Formula, Symmetry, Case, Theory, Theoretical energy band gap [eV], measured
SnGeSSe, Cm, -, CAM-B3LYP, 2.67, -
NaInH4, Cmcm, -, HSE06, 5.24, -
Ru7Rh, Cmm2, -, optB88-vdW, 0.00, -
BaCaGeS4, P21/m, -, evGW0@r²SCAN, 4.42, -
Mg3TeS2, Cmc21, -, AM05, 2.74, -
CaZnP, C2/m, under uniaxial strain of +1% in the [010] direction, evGW0@r²SCAN, 1.30, -
In3N2As, P63mc, -, HSE06, 0.00, -
SrLaAg2Pb2, P-3m1, -, HSE06, 0.00, -
Cs2TeO4, I4/mmm, on the lattice of Rb2TeO4, LDA, 1.26, -
Al4P2AsSb, R3m, -, r²SCAN0, 1.69, -
Ba4SiGeO8, Pmn21, -, HSE06, 6.07, -
In3AlP4, I-42m, -1.6% equibiaxial strain in (100), vdW-DF3-opt2, 1.06, "In3AlP4 (alloy, P63mc): band gap = 2.05 eV (nanostructure, 300 K, cathodoluminescence)"